Simulation summary

1. KAgCl3 (No. 167): r²SCAN+rVV10 calculated bandgap energy 0.00 eV
2. CdTaF7 (Imma): r2SCAN calculated bandgap energy 5.21 eV
3. ZnSb2O6 (P42/mnm), start: r²SCAN: GW (G0W0@r²SCAN) calculated bandgap energy 3.31 eV; vs expt.: optical gap 3.38 eV (the weak onset of a forbidden direct transition, at an unstated temperature, from a Tauc plot, on a single crystal)
4. KZnP (No. 194): r²SCAN+rVV10 calculated bandgap energy 1.35 eV